First-principles data

* Hf$_{4}$S$_{4}$Te$_{3}$Se, sheet: HSE06 ionization potential (IP) 5.29 eV
* zincblende HgSe(110) surface, 4.4 Å thick layer: PBE+D3(BJ) ionization potential (IP) 5.41 eV [expt.: HgSe (F-43m): ionisation energy 5.8 eV (photoelectric threshold)]
* hafnium zirconium selenide (HfZr$_{2}$Se$_{6}$) in P-31m, sheet, 2-layer: PBE+D3(BJ) ionization potential (IP) 5.47 eV
* Cs3HBr2 in P-6m2, (11-20) surface, 4.9 Å film: PBE+D3 ionization potential (IP) 3.56 eV
* platinum sulfide (PtS), (101) film, with a thickness of about 9 Å: HSE06@PBE ionization potential (IP) 6.15 eV
* Ga$_{2}$SeS, sheet: HSE06@PBE (remark: doubtful) ionization potential (IP) 6.34 eV
* Sb$_{2}$Te$_{3}$ in R-3m, sheet, 3-layer: HSE06 ionization potential (IP) 4.73 eV
* gamma-CuBr(110) surface in F-43m, 10.1 Å thick layer: PBE ionization potential (IP) 5.02 eV
* Pt$_{3}$HfS$_{3}$Se$_{5}$ in Pm, sheet, 2-layer: r2SCAN+D3(BJ) (remark: doubtful) ionization potential (IP) 5.59 eV
* tin hafnium oxide (SnHfO$_{3}$) in R-3, sheet, 2-layer: HSE06@PBE ionization potential (IP) 5.56 eV
* BSbO4 in I41/amd, (110) surface, 8.9 Å film: LDA ionization potential (IP) 8.39 eV
* Hf$_{3}$SSe$_{5}$ in Cm, sheet, 2-layer: PBE+D3(BJ) ionization potential (IP) 5.51 eV
* scandium aluminum nitride (ScAlN$_{2}$), (11-20) film, approx. thickness: 8 Å, orientation: {110} (parent cubic basis): HSE06 ionization potential (IP) 4.24 eV
* rutile TiO$_{2}$(100) surface in P4$_{2}$/mnm, 6.9 Å thick layer: PW91 ionization potential (IP) 7.86 eV [expt.: TiO2 (P42/mnm): ionisation energy 8.2 eV ((110) face)]
* GeSb$_{2}$Te$_{4}$ in R3m, sheet, 1 monolayer: LDA (remark: doubtful) ionization potential (IP) 4.04 eV
* Pb$_{5}$S$_{4}$Se(100) surface in I4/mmm, 8.3 Å thick layer: HSE06 ionization potential (IP) 4.85 eV